MoWV₂Si₈ (Cmm2) by r²SCAN → density 6.444 g/cm³, mean distance to the nearest neighbour 2.555 Å, lattice constant a 4.486 Å, lattice constant b 7.780 Å, lattice constant c 8.953 Å, mean distance from the V site to its 10 nearest neighbours 2.575 Å
HgCu₂SiTe₄ (C2) by r²SCAN → density 6.394 g/cm³, mean distance to the nearest neighbour 2.598 Å; vs measured: HgCu2SiTe4 (tetragonal, I-42m): density 6.5416 g/cm³ (calculated from X-ray cell)
AlIn₆Sb₅As₂ (R3m) by PBEsol → density 5.468 g/cm³, mean distance to the nearest neighbour 2.702 Å, lattice constant a 4.493 Å, lattice constant c 76.84 Å, mean distance from the Sb site to its 4 nearest neighbours 2.784 Å
Cd₂TeS (P4/mmm) by PBEsol → density 6.761 g/cm³, mean distance to the nearest neighbour 2.866 Å, lattice constant a 4.054 Å, lattice constant c 5.747 Å, mean distance from the Cd site to its 6 nearest neighbours 2.869 Å
GaInLa₂O₆ (R3) by PBEsol → density 6.669 g/cm³, mean distance to the nearest neighbour 2.105 Å, lattice constant a 5.646 Å, lattice constant c 15.11 Å, mean distance from the La site to its 6 nearest neighbours 2.430 Å
cubic lead magnesium tungstate by r²SCAN → density 9.407 g/cm³, mean distance to the nearest neighbour 2.119 Å, lattice constant a 7.976 Å, mean distance from the Pb site to its 12 nearest neighbours 2.821 Å; vs measured: Pb2MgWO6 (C2221): density 9190 kg/m³, or 9.19 g/cm³
nickel hexachlorostannate (R3) by rev-vdW-DF2 → density 3.416 g/cm³, mean distance to the nearest neighbour 2.402 Å, lattice constant a 6.149 Å, lattice constant c 17.38 Å, mean distance from the Cl site to its 2 nearest neighbours 2.432 Å
TiSiN₂O (Cm) by PBE → density 2.973 g/cm³, mean distance to the nearest neighbour 1.736 Å, lattice constant a 5.374 Å, lattice constant b 9.644 Å, lattice constant c 5.245 Å, β of the conventional cell 99.60 °
Mg₂NF (P3̄m1) by r²SCAN → density 2.918 g/cm³, mean distance to the nearest neighbour 2.183 Å, lattice constant a 3.116 Å, lattice constant c 5.523 Å, mean distance from the Mg site to its 6 nearest neighbours 2.283 Å; vs measured: Mg2NF (tetragonal, I41/amd): density 3.07 g/cm³ (X-ray density, powder X-ray diffraction)
ReHfS₂Te₂ (P3m1) by PBE+D3(BJ) → density 8.417 g/cm³, mean distance to the nearest neighbour 2.575 Å, lattice constant a 3.503 Å, lattice constant c 12.70 Å, mean distance from the Hf site to its 6 nearest neighbours 2.700 Å
antimony trisulfide (Pnma) by PBE+D3(BJ) → density 4.819 g/cm³, mean distance to the nearest neighbour 2.544 Å, lattice constant a 11.16 Å, lattice constant b 3.841 Å, lattice constant c 10.92 Å, mean distance from the S site to its first shell of neighbours 2.754 Å; vs measured: density 4.63 g/cm³ (stibnite, calculated from X-ray cell), a = 11.334 Å (powder XRD, on the paper's own axes)
nickel by PBEsol (remark: doubtful) → density 9.373 g/cm³; vs measured: density 8.9 g/cm³ (cubic, 293 K)
LuLa₃O₆ (Cm) by r²SCAN → density 7.354 g/cm³, mean distance to the nearest neighbour 2.311 Å, lattice constant a 13.65 Å, lattice constant b 3.896 Å, lattice constant c 6.609 Å, β of the conventional cell 118.0 °
TaScBa₂O₆ (P4/mmm), ordered P4/mmm structure with 67% unlike-atom pairs by PBEsol → density 7.166 g/cm³, mean distance to the nearest neighbour 2.179 Å, lattice constant a 5.817 Å, lattice constant c 4.085 Å
Ge₂ScSbTe₅ (Cm) by PBEsol → density 6.036 g/cm³, mean distance to the nearest neighbour 2.812 Å, lattice constant a 13.21 Å, lattice constant b 5.932 Å, lattice constant c 9.315 Å, β of the conventional cell 134.3 °
orthorhombic bismuth sulfide by PBE+D3(BJ) → density 7.033 g/cm³, mean distance to the nearest neighbour 2.689 Å, lattice constant a 11.14 Å, lattice constant b 3.978 Å, lattice constant c 10.96 Å, mean distance from the S site to its first shell of neighbours 2.718 Å; vs measured: density 7 g/cm³, a = 11.322 Å (powder X-ray diffraction, on the paper's own axes)